Simulation summary

compound; space group; system; functional; remark; result; experiment
WC-type ZrS; P-6m2; (11-20) slab, 8.6 Å film; hybrid DFT (HSE06); -; work function 3.37 eV; -
SrPbZrTiO6; Pmm2; -; DFT-PBEsol; doubtful: it includes the strain energy of another functional's geometry; energy of mixing from SrPbTi2O6 and SrPbZr2O6 in the P4mm structure 0.577 meV/atom; -
CsCdBr3; P63/mmc; (10-10) slab, 13.2 Å film; PBE0@PBE; -; electron affinity 2.02 eV; -
WMoO6; P4mm; Nb substituting for W, 1 in 4; DFT-PBEsol; doubtful; "net spin moment of the cell 0.105 μB; largest spin moment on one atom 0.007 μB"; -
wurtzite InP; P63mc; (10-10) slab, 3.6 Å film; DFT (LDA); -; calculated smallest direct gap 1.710 eV; InP (P63mc): band gap 1.42 eV (nanostructure, 300 K, photoluminescence)
Sn5Si; P-3m1; neutral interstitial copper (Cu_i), 36-atom cell, Sn-rich; DFT (LDA); doubtful: it includes the strain energy of another functional's geometry; formation energy 1.20 eV; -
FeN; I-4m2; substitutional selenium impurity at the nitrogen site (SeN), under +2.4% of biaxial strain in the (001) plane, 12.5% Se; DFT-PBEsol; doubtful; net spin moment of the cell 2.827 μB; -
Nb6PbSn; Pm-3; substitutional magnesium impurity at the tin site (MgSn), 1 in 4; DFT-PBE; -; "lattice constant a 5.337 Å; mean distance from the doped site to its 12 nearest neighbours 2.975 Å; change in volume per atom -0.233 %"; -
WMo2; Fmmm; (010) slab, 4.4 Å film; rev-vdW-DF2; doubtful: it includes the strain energy of another functional's geometry; surface energy 3.15 J/m2; -
W2MoCrN4; Cm; substitutional carbon impurity at the nitrogen site (CN) (next to 3 Cr and 3 W), 1 in 12; DFT-PBEsol; -; substitution energy 0.40 eV; -
wurtzite AlN; P63mc; -; DFT-PBE; -; static dielectric constant 8.7; static permittivity 8.5 (2H)
Zr2Ti2Te5Se3; -; two-dimensional crystal; revPBE; doubtful: it includes the strain energy of another functional's geometry; energy of mixing from ZrTiSe4 and ZrTiTe4 as such sheets 4.843 meV/atom; -